Na2SO4·8H2O (P-1): calculated and measured properties

Volume: calculated: PET-OMat-S+D3(BJ) (machine-learned potential) 8.474 Å³/atom; rVV10 8.581 Å³/atom; r2SCAN+rVV10 8.31 Å³/atom; HSE06+D3 8.362 Å³/atom | measured: 8.45 Å³/atom (293 K, diffraction)